## ordered Sr0.5Ca0.5InSn4 (space group #12)
DFT-r2SCAN results
mean atomic volume: 28.8 A^3/atom

## CsVOBrCl3 (space group #1), -1% (100) biaxial strain
DFT (LDA) results
mean atomic volume: 24.7 A^3/atom

## magnesium orthogermanate (space group #227), at a pressure of 9 GPa
DFT-PBEsol results
mean atomic volume: 9.6 A^3/atom
measured: Mg2GeO4 (Fd-3m) at ambient pressure: volume 10.01 Å³/atom (diffraction)

## Ba2NiHg (space group #160)
r2SCAN+rVV10 results
mean atomic volume: 37.9 A^3/atom

## Ca2LaNbO6 (space group C2/m)
AM05 results
mean atomic volume: 14.2 A^3/atom

## ordered NbAs0.25P0.75 (space group #25)
DFT-r2SCAN results
mean atomic volume: 16.4 A^3/atom

## Bi2Se3 (space group R-3c)
PET-OMAD-S (machine-learned potential) results
mean atomic volume: 30.6 A^3/atom
measured: Bi2Se3 (R-3m): volume 28.38 Å³/atom (diffraction)

## Pd6CuAg2Zn3 (space group #2)
DFT-r2SCAN results
mean atomic volume: 14.7 A^3/atom

## ordered Cs1.5Rb0.5AuP (space group #6), +3% (001) biaxial strain
DFT-PBEsol results
mean atomic volume: 33.3 A^3/atom

## Li2TiI6 (space group #148)
HSE06+D3 results
mean atomic volume: 33.1 A^3/atom

## ordered Mg0.4Cd0.2Zn0.4Te (space group #119)
DFT-PBEsol results
mean atomic volume: 31.3 A^3/atom

## Pb2MgSSe2 (space group #44), under uniaxial strain of +0.75% in the [100] direction
optB88-vdW results
mean atomic volume: 26.4 A^3/atom

## Heusler ScNi2In
DFT-PBEsol results
mean atomic volume: 14.8 A^3/atom

## RbCsS (space group #216)
DFT-r2SCAN results
mean atomic volume: 42.5 A^3/atom

## MgHg5Se4Te2 (space group #156)
DFT-PBEsol results
mean atomic volume: 30.3 A^3/atom

## CsCdSbCl6 (space group #149)
DFT-r2SCAN results
mean atomic volume: 35.8 A^3/atom